Formula; Space group; System; Functional; Remark; Calculated energy band gap [eV]; measured
NbW₂MoS₈; Pmm2; +1% biaxial strain in the (010) plane; GFN1-xTB (tight binding); -; 0.00; -
GaSbTe3; Cm; at 1 GPa; LDA; -; 0.00; -
SnSSe; C2/m; -; r²SCAN; -; 0.99; SnSSe (alloy, P-3m1): band gap 1.59 eV (nanostructure, diffuse reflectance)
SnGeSeTe; P4/mmm; -; LAK; -; 0.00; -
InGaBSb₃; Imm2; -; r²SCAN; -; 0.00; -
rock-salt LiH; -; +5.4% shear strain between [110] and [001]; GW (G₀W₀@PBE); -; 4.81; -
rock-salt BaTe; -; +1.2% uniaxial strain along [001]; WC; -; 1.47; -
CdZn₆Se₃Te₄; R3m; -; LDA; doubtful: the gap is so narrow that the bands may be crossed or inverted; 0.05; -
3C-SiC; -; -; revPBE; -; 1.39; band gap 2.2 eV (3C, bulk)
SnGeSi6O16; C2; -2% biaxial strain in the (010) plane; HSE06@PBE; -; 5.87; -
InAuTe; P6₃/mmc; -; r²SCAN; -; 0.00; -
Sn₂GeSi; Pmm2; -0.75% biaxial strain in the (100) plane; r²SCAN; -; 0.00; -
InScO₃; R3c; at 5 GPa; LDA; -; 2.90; -
SnGeSi₂O₈; Pmmm; +1% biaxial strain in the (001) plane; PBE0@PBE; -; 4.51; -
Al₄P₃As; Amm2; -1.2% biaxial strain in the (001) plane; PBE0@PBE; -; 2.52; -
cubic BAs; -; -; RPBE; -; 1.48; band gap 1.83 eV (zincblende, single crystal, UV-Vis transmission)